Crystal; Symmetry; Case; Theory; Remark; Result; measured
tetragonal HfZrNb2O8; P-4m2; -; DFT-PBE; -; formation energy -2.89 eV atom⁻¹; -
rock-salt titanium(III) nitride; -; -1.5% biaxial strain in the (001) plane; revPBE; -; calculated band-gap energy 0.00 eV; unstrained TiN (rock-salt (B1), Fm-3m): band gap 0 eV (a metal, no gap)
tetragonal In6P3As2Sb; P-4m2; +4.5% shear strain between [100] and [001]; r2SCAN0; -; calculated band-gap energy 1.44 eV; -
hexagonal VTaC2; P-6; -; PET-MAD-S 1.6 (machine-learned potential); -; formation energy -0.15 eV atom⁻¹; -
monoclinic Y3Ga2Al3N8; Cm; on the lattice of Y3Sc2Al3N8; DFT-PBEsol; -; calculated band-gap energy 0.96 eV; -
In2GaAlO6; Cm; -2% biaxial strain in the (001) plane; DFT-PBEsol; -; calculated band-gap energy 1.46 eV; -
Pt2Co2SiGe3; Pm; -; DFT-PBE; -; formation energy -0.39 eV atom⁻¹; -
L12 MnPd3; Pm-3m; -; DFT-r2SCAN; -; "electronic DOS in a window of about ±0.2 eV centered on the Fermi energy 0.781 states/eV per atom; average v_F 4.160 10⁵ m/s; spin polarisation of the electronic states near the Fermi level -33.93 %; largest local magnetic moment (spin contribution) 4.150 μ_B"; MnPd3 (long-period Cu3Au-type superlattice, I4/mmm): ordered moment 4.1 μB (powder, for Mn, neutron diffraction)
monoclinic W2MoReS8; Pm; -; PBE+D3(BJ); -; electronic DOS in a window of about ±0.4 eV centered on the Fermi energy 0.312 states/eV per atom; -
MgH2O2; -; two-dimensional structure; DFT-r2SCAN; -; IP 4.75 eV; -
beta-trisilicon tetranitride; -; +1.2% biaxial strain in the (0001) plane; non-SCC DFTB (tight binding); without LO-TO splitting; highest Γ-point phonon frequency 1100 cm⁻¹; unstrained Si3N4 (P63/m): highest zone-centre phonon 1047 cm⁻¹ (Raman)
C40 moly disilicide; -; -; DFT (LDA); -; "isotropic shear modulus μ (Hill approximation) 162.7 GPa; polycrystalline Young's modulus (Hill) 394.3 GPa; elastic stiffness constant C11 446.7 GPa; elastic stiffness constant C12 84.50 GPa; elastic stiffness constant C13 134.9 GPa; elastic stiffness constant C33 454.0 GPa"; "MoSi2 (I4/mmm): Young's modulus 407 GPa (ceramic, sintered); MoSi2 (tetragonal, I4/mmm): shear modulus 162.9 GPa (298 K, sample density 5.966 g/cm3, about 95% dense)"
orthorhombic CsIn2FeF10; Pmma; -; PBE+U; -; "lattice parameter a 8.186 Å; b lattice parameter 7.754 Å; lattice parameter c 6.911 Å"; -
hexagonal SiP2O7 (silicon diphosphate); P63/m; -1% biaxial strain in the (0001) plane; HSE06@PBE; -; calculated band-gap energy 8.20 eV; -
orthorhombic SnGeSi2O8; Imm2; -; DFT-PBEsol; -; volume per atom 9.3 A^3/atom; -
barium monoferrite (BaFe2S4); I4/m; +0.8% biaxial strain in the (001) plane; DFT-r2SCAN; doubtful; electron effective mass 3.06 m₀; -
orthorhombic RbBaCrO3; Cmce; -; PBE+U; -; volume per atom 19.3 A^3/atom; -
Li2NbAsO6; R-3; -; SevenNet-l3i5 (machine-learned potential); -; formation energy -1.95 eV atom⁻¹; -
YCd3; Fm-3m; at 1 GPa; optB88-vdW; -; volume per atom 23.1 A^3/atom; YCd3 (Fm-3m) at ambient pressure: volume 25.45 Å³/atom (diffraction)
CuTe (cupric telluride); -; two-dimensional structure; DFT-PBE; -; vacuum work function 4.49 eV; -
rock-salt caesium chloride; Fm-3m; -; rSCAN; -; calculated band-gap energy 5.43 eV; CsCl (Pm-3m): band gap 8.3 eV
trigonal GaB3As4; P3m1; -; DFT-PBEsol; -; "DOS at the Fermi level 0.117 states/eV per atom; isotropic shear modulus μ (Hill approximation) 77.93 GPa; polycrystalline Young's modulus (Hill) 189.8 GPa; elastic stiffness constant C11 210.1 GPa; elastic stiffness constant C12 72.66 GPa; elastic stiffness constant C13 37.83 GPa"; -
rhombohedral NaLiTaNbO6; R3; -; MACE-MPA-0+D3(BJ) (machine-learned potential); -; "isotropic shear modulus μ (Hill approximation) 66.46 GPa; polycrystalline Young's modulus (Hill) 167.3 GPa; elastic stiffness constant C11 209.9 GPa; elastic stiffness constant C12 62.58 GPa; elastic stiffness constant C13 71.86 GPa; elastic stiffness constant C33 207.9 GPa"; -
NaCl-type yttrium monosulphide; -; -; r2SCAN+rVV10; -; "electronic DOS in a window of about ±0.2 eV centered on the Fermi energy 0.439 states/eV per atom; average v_F 9.039 10⁵ m/s"; -